Calculated properties

Formula	Symmetry	System	Method	Remark	Result	experiment
Ta2CoAl3	P63/mmc	-	r2SCAN meta-GGA	-	density of electronic states g(E) within roughly 0.4 eV on either side of the Fermi level 0.672 states/eV per atom	-
VWSi4	P4/mmm	Ge-for-Si substitution (next to 5 Si, 1 V and 4 W), substituted fraction x = 1/16	r2SCAN meta-GGA	-	density of electronic states g(E) within roughly 0.4 eV on either side of the Fermi level 0.291 states/eV per atom	-
NbMo2CrN4	P3m1	F substituting for N (next to 6 Mo), 1 in 16	r2SCAN meta-GGA	-	density of electronic states g(E) within roughly 0.4 eV on either side of the Fermi level 0.552 states/eV per atom	-
B2 ScZn	Pm-3m	Al substituting for Zn, 1 in 16	HSE06 hybrid DFT	-	density of electronic states g(E) within roughly 0.4 eV on either side of the Fermi level 0.560 states/eV per atom	-
1T-SiTe2	P-3m1	As substituting for Te, 1 in 36	rVV10	doubtful	density of electronic states g(E) within roughly 0.4 eV on either side of the Fermi level 0.511 states/eV per atom	-
La6RhSb2	P31m	-	r2SCAN meta-GGA	-	density of electronic states g(E) within roughly 0.4 eV on either side of the Fermi level 1.106 states/eV per atom	-
YCuP	I41md	Ca-for-Y substitution, substituted fraction x = 1/10	GGA-PBEsol	-	density of electronic states g(E) within roughly 0.4 eV on either side of the Fermi level 0.410 states/eV per atom	-
MnPt5	C2/m	-	r2SCAN meta-GGA	-	density of electronic states g(E) within roughly 0.4 eV on either side of the Fermi level 0.969 states/eV per atom; maximum atom-resolved spin moment 4.171 Bohr magnetons	-
La2RuIrP2O2	P-4m2	-	HSEsol	-	density of electronic states g(E) within roughly 0.4 eV on either side of the Fermi level 0.133 states/eV per atom	-
Hf2V3Fe	R-3m	neutral Hf-on-Fe antisite, 24-atom host supercell	r²SCAN-L	-	density of electronic states g(E) within roughly 0.4 eV on either side of the Fermi level 1.159 states/eV per atom	-
TiMo3Se7Te	P1	Bi substituting for Se (site 3 of 7), 1 in 14	vdW-DF-cx	-	density of electronic states g(E) within roughly 0.4 eV on either side of the Fermi level 0.546 states/eV per atom	-
Sr3AlO	Pm-3m	N substituting for O, 1 in 8	GGA-PBEsol	-	density of electronic states g(E) within roughly 0.4 eV on either side of the Fermi level 0.716 states/eV per atom	-
Ti4Al7Ge	C2	widely separated impurity pair	vdW-DF3-opt1	-	density of electronic states g(E) within roughly 0.4 eV on either side of the Fermi level 0.503 states/eV per atom	-
Sc3AlN2	P63/mmc	P-for-N substitution, substituted fraction x = 1/16	GGA-PBEsol	-	density of electronic states g(E) within roughly 0.4 eV on either side of the Fermi level 0.392 states/eV per atom	-
Nb3W	R-3m	neutral Nb vacancy, 32-atom cell	r²SCAN+SOC	-	density of electronic states g(E) within roughly 0.4 eV on either side of the Fermi level 1.018 states/eV per atom	-
Au2Ag7Sn3	Amm2	Ga substituting for Sn (next to 6 Ag and 6 Sn), 1 in 9	GGA-PBEsol	-	density of electronic states g(E) within roughly 0.4 eV on either side of the Fermi level 0.298 states/eV per atom	-
SrMg5In2	Immm	-	optB86b-vdW	-	density of electronic states g(E) within roughly 0.4 eV on either side of the Fermi level 0.395 states/eV per atom	-
ScTiCu4GaAl	P4/mmm	neutral Al vacancy, 32-atom cell	GGA-PBEsol	-	density of electronic states g(E) within roughly 0.4 eV on either side of the Fermi level 0.387 states/eV per atom	-
Ta6W5Al	C2/m	neutral Ta monovacancy (next to 1 Al, 6 Ta and 7 W), 24-atom host supercell	rMS-RPBEl	-	density of electronic states g(E) within roughly 0.4 eV on either side of the Fermi level 0.774 states/eV per atom	-
Zr2CuGe4	Cmcm	-	r2SCAN meta-GGA	-	density of electronic states g(E) within roughly 0.4 eV on either side of the Fermi level 0.282 states/eV per atom	-
FeCo2Ni2	I4mm	Au-for-Ni substitution (next to 4 Fe and 8 Ni), Au doping level: 25%	mBEEF	-	density of electronic states g(E) within roughly 0.4 eV on either side of the Fermi level 0.800 states/eV per atom; spin polarisation in the vicinity of the Fermi level -65.52 %; M_tot per cell 15.1 Bohr magnetons; maximum atom-resolved spin moment 2.937 Bohr magnetons	-
Ti3AlN2 MAX phase	-	-	HSE06 hybrid DFT	-	density of electronic states g(E) within roughly 0.4 eV on either side of the Fermi level 0.359 states/eV per atom	-
Pt9Pd2Sb	P4/mmm	neutral Pt vacancy (site 2 of 4), 24-atom cell	BEEF-vdW	-	density of electronic states g(E) within roughly 0.4 eV on either side of the Fermi level 1.094 states/eV per atom	-
SnPt3S5Te3	P1	-	r²SCAN+D3(BJ)	-	density of electronic states g(E) within roughly 0.4 eV on either side of the Fermi level 0.199 states/eV per atom	-
Hf3Zr2C3N2	Cm	S-for-C substitution (site 1 of 3), substituted fraction x = 1/9	HSE06 hybrid DFT	-	density of electronic states g(E) within roughly 0.4 eV on either side of the Fermi level 0.162 states/eV per atom	-
BaPt2Cu2Au	Cccm	-	HSE06 hybrid DFT	-	density of electronic states g(E) within roughly 0.4 eV on either side of the Fermi level 0.245 states/eV per atom; shear modulus (VRH average) 39.95 GPa; isotropic Young's modulus in the Voigt–Reuss–Hill (VRH) scheme 106.2 GPa; highest Gamma-point phonon wavenumber of the calculated cell 203.3 cm⁻¹; ΔH_mix relative to BaPt2Au3 (P6/mmm) and BaPt2Cu3 (P6/mmm) -15.12 meV/atom; ν_VRH 0.330	-
Hf2TaS4Se2	P-1	Cl-for-Se substitution, substituted fraction x = 1/8	BEEF-vdW	-	density of electronic states g(E) within roughly 0.4 eV on either side of the Fermi level 0.304 states/eV per atom	-
LiVO2	I41/amd	neutral O self-interstitial, 32-atom host supercell	GGA-PBEsol	doubtful: two programs disagree under PBEsol	density of electronic states g(E) within roughly 0.4 eV on either side of the Fermi level 0.387 states/eV per atom	-
Ti2MnIr2CuGa2	P-4m2	Zn-for-Ga substitution, substituted fraction x = 1/8	HSE06 hybrid DFT	-	density of electronic states g(E) within roughly 0.4 eV on either side of the Fermi level 0.236 states/eV per atom	-
Fe3Pt5	P2/m	Al-for-Pt substitution (site 4 of 4), substituted fraction x = 1/20	r2SCAN meta-GGA	-	density of electronic states g(E) within roughly 0.4 eV on either side of the Fermi level 0.599 states/eV per atom; spin polarisation in the vicinity of the Fermi level 2.73 %; M_tot per cell 0.683 Bohr magnetons; maximum atom-resolved spin moment 3.398 Bohr magnetons	-
Sr2MnGaO5	Ima2	-	r2SCAN meta-GGA	-	density of electronic states g(E) within roughly 0.4 eV on either side of the Fermi level 0.066 states/eV per atom; spin polarisation in the vicinity of the Fermi level 99.98 %; maximum atom-resolved spin moment 3.475 Bohr magnetons	ordered moment = 3.16 μB (for Mn, neutron powder diffraction)
Ti3WMo2B4	Amm2	-	OFR2	-	density of electronic states g(E) within roughly 0.4 eV on either side of the Fermi level 0.367 states/eV per atom	-